## tetragonal ordered HgCaAs0.5Sb0.5 in No. 99
rVV10 results
volume: 31.9 Å³ per atom

## SrCa2F6 in P-3m1
SevenNet-l3i5 (machine-learned potential) results
volume: 14.9 Å³ per atom

## Se in Pm-3m, at 1 GPa
r²SCAN results
volume: 22.0 Å³ per atom
expt.: Se (P21/c) at ambient pressure: volume 30.13 Å³/atom (diffraction)

## cubic KSrHfBiO6 in No. 216
MACE-MPA-0 (machine-learned potential) results
volume: 14.6 Å³ per atom

## Al4NAs2Sb in R3m
MACE-MPA-0 (machine-learned potential) results
volume: 21.3 Å³ per atom

## cubic Ru3HgC in No. 221, -2% [110] uniaxial strain
rev-vdW-DF2 results
remark: doubtful
volume: 13.5 Å³ per atom

## cubic SrSnO3 in Pm-3m, at 16 GPa
rigid-ion Morse (force field) results
volume: 12.4 Å³ per atom
expt.: SrSnO3 (Pnma) at ambient pressure: volume 13.13 Å³/atom (diffraction)

## MoW3S8 in Imm2, -1.6% biaxial strain in the (001) plane
GFN1-xTB (tight binding) results
volume: 16.7 Å³ per atom

## trigonal Zr2MoN3 in No. 164
PET-OMAD-S (machine-learned potential) results
volume: 11.1 Å³ per atom

## rutile-type manganese(II) fluoride
r²SCAN results
volume: 13.0 Å³ per atom
expt.: volume 13.11 Å³/atom (diffraction)

## Ba2SbNbO6 in P4/mmm
SCAN results
volume: 15.1 Å³ per atom

## tetragonal Sc2AlN3 in No. 139, +3% [110] uniaxial strain
PBE results
volume: 10.8 Å³ per atom

## cubic NbW in No. 221
SevenNet-l3i5 (machine-learned potential) results
volume: 17.1 Å³ per atom

## orthorhombic silver selenide (Ag2Se) in No. 19, biaxially strained by -0.75% in the (001) plane
PBEsol results
volume: 19.0 Å³ per atom
expt.: unstrained Ag2Se (P212121): volume 19.80 Å³/atom (diffraction)

## Li2CdSiSe4 in I-4
r²SCAN results
volume: 24.3 Å³ per atom

## Cu5Co3 in P-6m2, at 8 GPa
SevenNet-0 (machine-learned potential) results
volume: 12.0 Å³ per atom

## orthorhombic Na3PAs2Cl2 in No. 42
PBEsol results
volume: 23.5 Å³ per atom

## Li2ZrMoO6 in R3
PET-OMat-S (machine-learned potential) results
volume: 11.0 Å³ per atom

## orthorhombic ordered Ge1.5Si1.5N4 in No. 44, biaxially strained by +1.5% in the (001) plane
PET-MAD-S 1.6 (machine-learned potential) results
volume: 9.2 Å³ per atom

## monoclinic ordered ThPSe0.5S0.5 in No. 11, at a pressure of 1 GPa
r²SCAN results
volume: 22.4 Å³ per atom

## orthorhombic selenium tetrabromide (SeBr4) in No. 19
PET-OMAD-S+D3(BJ) (machine-learned potential) results
volume: 28.0 Å³ per atom
expt.: SeBr4 (P31c): volume 34.18 Å³/atom (diffraction)

## tetragonal Ba3CaN2O in No. 123
PBEsol results
volume: 23.8 Å³ per atom

## monoclinic ordered Al0.5Ga0.5PSe4 in No. 5
MACE-MPA-0+D3(BJ) (machine-learned potential) results
volume: 25.4 Å³ per atom

## hexagonal gallium nitride (GaN) in No. 187
r²SCAN+D4 results
volume: 9.8 Å³ per atom
expt.: GaN (P63mc): volume 11.52 Å³/atom (diffraction)

## trigonal platinum disulfide (PtS2) in No. 164, biaxially strained by +2% in the (0001) plane
PBE+D3(BJ) results
volume: 17.4 Å³ per atom
expt.: unstrained PtS2 (P-3m1): volume 18.26 Å³/atom (diffraction)

## rhombohedral Ge7Si5 in No. 146
PBEsol results
volume: 21.5 Å³ per atom

## TiTaNbN3 in P3m1, at 10 GPa
PBEsol results
volume: 9.8 Å³ per atom

## rock-salt YAs in Fm-3m
AM05 results
volume: 23.8 Å³ per atom
expt.: volume 24.21 Å³/atom (diffraction)

## fcc silver, +2% [001] uniaxial strain
PET-OMat-S (machine-learned potential) results
volume: 17.9 Å³ per atom
expt.: unstrained Ag (Fm-3m): volume 17.05 Å³/atom (293 K, diffraction)

## cubic FePb2TaO6 in No. 225, biaxially strained by +1% in the (111) plane
PBEsol results
volume: 12.8 Å³ per atom

## trigonal HgZn5S6 in No. 156
PBEsol results
volume: 20.1 Å³ per atom

## orthorhombic zirconium disilicide (ZrSi2) in No. 70
CHGNet 0.3.0 (machine-learned potential) results
volume: 16.8 Å³ per atom
expt.: ZrSi2 (Cmcm): volume 16.79 Å³/atom (diffraction)